DFT results

Q: What does r2SCAN meta-GGA give for cubic Ca6AuSiN2 (Fm-3m)?
A: The bulk modulus is 61 GPa.

Q: What does Stillinger-Weber (force field) give for rhombohedral Hg5SeTe4 (R3m)?
A: The bulk modulus is 44 GPa.

Task: estimate the DFT (PBEsol) result for B3AlP3As (P3m1).
Answer: bulk modulus 125 GPa

Q: What does DFT-LDA give for monoclinic CdMg5Te6 (C2)?
A: The bulk modulus is 52 GPa.

Task: estimate the PET-OMat-S (machine-learned potential) result for Co2Ru3Al5 (Cmmm).
Answer: bulk modulus 185 GPa

Q: What does MACE-MPA-0 (machine-learned potential) give for tetragonal Sn2GeSiO8 (I-4)?
A: The bulk modulus is 191 GPa.

Q: What does PET-OMat-S (machine-learned potential) give for tetragonal Sr2AlNbO6 (P4/mmm)?
A: The bulk modulus is 163 GPa.

Q: What does PBEsol+D3(BJ) give for BiSbSeTe2 (R3m)?
A: The bulk modulus is 47 GPa.

Q: What does DFT (PBEsol) give for cubic LiPbH3 (Pm-3m)?
A: The bulk modulus is 46 GPa.

Q: What does PET-OMat-S (machine-learned potential) give for orthorhombic Ta2HfSi6 (C222)?
A: The bulk modulus is 167 GPa.

Task: estimate the PET-MAD-S 1.6+D3(BJ) (machine-learned potential) result for Sc5GaN6 (C2/m) (on the lattice of Sc5InN6).
Answer: bulk modulus 172 GPa

In experiments on MgO (NaCl-type cubic, Fm-3m), the bulk modulus is 160 GPa (powder, 300 K, synchrotron XRD in diamond-anvil cell).
Q: What does DFT (PBEsol) give for wurtzite MgO (P63mc)?
A: The bulk modulus is 114 GPa.

Task: estimate the PET-MAD-S 1.6 (machine-learned potential) result for cubic Ge7C (P-43m).
Answer: bulk modulus 81 GPa

Q: What does DFT (PBEsol) give for BaGa2 (P4/nmm)?
A: The bulk modulus is 30 GPa.

Task: estimate the MACE-MPA-0 (machine-learned potential) result for trigonal ScLuTi2O6 (P-3m1).
Answer: bulk modulus 178 GPa

As measured, AlAs (F-43m) has a bulk modulus of 77 GPa (zincblende).
Task: estimate the DFT (PBEsol) result for zinc-blende AlAs (F-43m).
Answer: bulk modulus 72 GPa

Q: What does PBE+D3(BJ) give for CdCl2-type CdBr2 (R-3m)?
A: The bulk modulus is 19 GPa.

Q: What does SevenNet-0 (machine-learned potential) give for orthorhombic ZrNbSi4 (Amm2)?
A: The bulk modulus is 147 GPa.

As measured, NbP (I41md) has a bulk modulus of 207 GPa (synchrotron XRD in a diamond anvil cell).
Task: estimate the r2SCAN meta-GGA result for hexagonal NbP (P-6m2).
Answer: bulk modulus 192 GPa

Q: What does PET-OMat-S (machine-learned potential) give for tetragonal TiFePdSi2 (I-4m2)?
A: The bulk modulus is 163 GPa.

Task: estimate the PET-MAD-S 1.6 (machine-learned potential) result for cubic In4AsP3 (P-43m).
Answer: bulk modulus 62 GPa

Task: estimate the DFT (PBE) result for rhombohedral Zn2HfSnO6 (R3).
Answer: bulk modulus 123 GPa

Q: What does MACE-MPA-0 (machine-learned potential) give for orthorhombic MnFePtNi5 (Imma)?
A: The bulk modulus is 205 GPa.

Experimentally, Se (P3121) has a bulk modulus of 7.9 GPa (hexagonal, piston displacement).
Q: What does DFT (PBEsol) give for trigonal Se (P3121) (remark: doubtful: it relaxed to a cell whose proportions differ from the given one's by over 8%)?
A: The bulk modulus is 29 GPa.